Calculated properties

Q: What does r2SCAN meta-GGA give for Y$_{2}$Co$_{2}$Pd in I4/mmm, No. 139?
A: The cell volume per atom is 19.2 Å³/atom.

Q: What does HSE06, with r2SCAN's spin-orbit correction give for CdZnGe$_{2}$As$_{2}$P$_{2}$ in C2, No. 5 (light: sun, lifetime: 1, gap: HSE06, bands: semilocal)?
A: The computed band-gap energy (E$_{g}$) in the PV cell is 1.31 eV.

Q: What does r2SCAN meta-GGA give for AlN in Pa$\bar{3}$, No. 205?
A: The cell volume per atom is 10.0 Å³/atom.
Experimentally, AlN (P63mc) has a volume of 10.43 Å³/atom (diffraction).

Q: What does r2SCAN+rVV10 give for CuZrSbO5 in Pc?
A: The ρ$_{calc}$ is 6.45 g/cm³, the signed distance to the hull of all other phases (positive above) is 58 meV atom⁻¹ and the cohesive energy per atom is 5.56 eV atom⁻¹.